DFT (PBEsol) predicts that a (10-10) slab of ZrN (No. 194) (5.5 Å thick layer) has a surface energy σ of 2.3 J/m^2.
DFT (PBEsol) predicts that Ge substituting for Si (next to 2 Co, 2 Ni and 6 Si) in CoNiSi4 (P4/nmm) (1 in 32) has an a-axis length of 3.781 Å, a cell parameter along the c axis of 10.68 Å, a mean dopant–neighbour distance over the 10 closest atoms of 2.557 Å and a ΔV_atom/V_atom of 0.525 %.
DFT (r2SCAN) predicts that the (001) surface of rock-salt MgSe (Fm-3m) (10.9 Å film) has an IP of 5.6 eV.
DFT (PBE) gives a neutral aluminum vacancy (V_Al) in AgPdAl2 (No. 225) (supercell size: 32 atoms, reference: pure elements) (remark: doubtful) an E_form of 0.5 eV.
DFT (PBE) predicts that the (010) surface of BiSbO4 (Cmmm) (11.2 Å film) has an electron affinity χ of 5.2 eV.
RPBE predicts that a (11-20) slab of AuCuSn2 (No. 164) (8.5 Å thick layer) (remark: doubtful: it includes the strain energy of another functional's geometry) has a surface energy σ of 0.7 J/m^2.
DFT (PBE) predicts that a (001) slab of TiO2(B) (No. 12) (12.7 Å thick layer) has an electron affinity χ of 4.4 eV. Measurements on TiO2 (phase not stated) find an electron affinity of 4.2 eV (approximate, solar cell photoanode).
DFT (PBE) gives the (11-20) surface of ScInGaN3 (P3m1) (9.5 Å film) an IP of 4.5 eV.
DFT (PBEsol) predicts that Al substituting for Si in Cs2SiSe3 (C2/m) (25% Al) (remark: doubtful: the moment doesn't fit the electron count, so bands are partly filled on this k-mesh) has a calculated max. energy gap near EF of 2.160 eV and a calculated E_LUMO − E_HOMO of 0.000 eV.
DFT (PBEsol) predicts that rhombohedral K2Sn2O3 (remark: doubtful) has a mean clamped-ion dielectric constant of 5.454 and a long-wavelength refractive index n∞ averaged over polarisation directions of 2.335.
DFT (r2SCAN) gives a (110) film of InSb (≈9 Å thick, Sb → N substitution at the outermost Sb sites) a work function φ of 4.7 eV.
DFT (PBEsol) predicts that Ta2NbN3 (No. 38) has a ΔEf of -1.4 eV/atom.
DFT (r2SCAN) predicts that Y4MgZnSe8 (No. 216) (remark: doubtful: it includes the strain energy of another functional's geometry) has a ΔEf of -1.9 eV/atom.
r2SCAN+rVV10 gives a (001) slab of TiVSi4 (No. 13) (6.1 Å thick layer) (remark: doubtful: it includes the strain energy of another functional's geometry) a surface energy σ of 2.6 J/m^2.
DFT (r2SCAN) gives the (11-20) surface of CaZn2P2 (P-3m1) (8.0 Å film) an electron affinity χ of 2.7 eV.
DFT (PBE) gives a (100) slab of PtPdSi2 (No. 31) (7.2 Å thick layer) a ⟨dNN⟩ of 2.395 Å, a film thickness (nucleus to nucleus) of 5.312 Å and a shortest nearest-neighbor distance of 2.359 Å.
DFT (r2SCAN) predicts that a neutral chromium vacancy (V_Cr) in CrGaO3 (No. 161) (supercell of 40 atoms) has a calculated max. energy gap near EF of 1.604 eV and a calculated E_LUMO − E_HOMO of 0.174 eV.
DFT (PBE) predicts that a neutral P vacancy in GaB3P4 (P-43m) (32-atom cell) (remark: doubtful: the moment doesn't fit the electron count, so bands are partly filled on this k-mesh) has a net magnetic moment of the simulation cell (spin only) of 0.889 Bohr magnetons and a maximum atom-resolved spin moment of 0.093 Bohr magnetons.
MACE-MPA-0 (machine-learned potential) gives a neutral aluminum-on-phosphorus antisite (Al_P) (next to 2 Al and 2 In) in InAl2P3 (No. 44) (supercell size: 30 atoms, reference: pure elements) an E_form of 2.6 eV.
DFT (PBEsol) gives the (110) surface of WMoSi4 (P4/mmm) (9.0 Å film) a surface energy σ of 2.5 J/m^2.
DFT (PBEsol) gives magnesium-site aluminum (Al_Mg) (site 1 of 3) in ordered Mg0.75Zn0.25O (No. 8) (doped with 16.7% aluminum and biaxially strained by -1.5% in the (11-20) plane) an a-axis length of 5.602 Å, a b-axis lattice constant of 3.326 Å, a cell parameter along the c axis of 10.03 Å, a mean dopant–neighbour distance over the 4 closest atoms of 1.827 Å and a ΔV_atom/V_atom of -0.174 %.
DFT-LDA predicts that a (010) slab of Ni3Sn3Bi (No. 8) (10.2 Å thick layer) has an electronic density of states near the Fermi level (within about 0.2 eV) of 0.591 states/eV per atom.
DFT (PBE) gives a sheet of HfZrS3Te (No. 8) (number of layers: 1) (remark: doubtful) an electronic density of states near the Fermi level (within about 0.2 eV) of 0.116 states/eV per atom.
DFT-LDA gives Ga4AlIn3Sb8 (No. 160) a ΔH_mix relative to GaAlSb2 (R3m) and GaInSb2 (R3m) of 1.703 meV per atom.
DFT (PBEsol) predicts that mercury-site gallium (Ga_Hg) (site 1 of 3) in HgS (No. 186) (doped with 16.7% gallium) has a calculated E_LUMO − E_HOMO of 0.000 eV.
PBE0@PBE predicts that a sheet of Sn3ZnO4 (No. 107) (2 layers thick) (remark: doubtful) has an electron affinity χ of 3.0 eV.
rSCAN predicts that a sheet of HfZrS2Te2 has a work function φ of 5.1 eV.
SevenNet-l3i5 (machine-learned potential) predicts that La2Zr2O7 (No. 227) has a bulk modulus K of 157 GPa. As measured, it has a bulk modulus of 168 GPa (powder, synchrotron XRD in a diamond anvil cell).
DFT-LDA gives a sheet of WSSe (No. 160) (2 layers thick) (remark: doubtful) an electron affinity χ of 4.8 eV.
PBE+D2 gives V3MoO6 (No. 146) a calculated Eg of 0.0 eV.
PET-MAD-S 1.6 (machine-learned potential) gives a (100) slab of Ga2AlSb3 (No. 44) (6.5 Å thick layer) a surface energy σ of 0.6 J/m^2.
LDA+U predicts that Ca2PbTiO6 (No. 87) (remark: doubtful) has an orientationally averaged effective hole mass (harmonic average) of 2.260 m₀.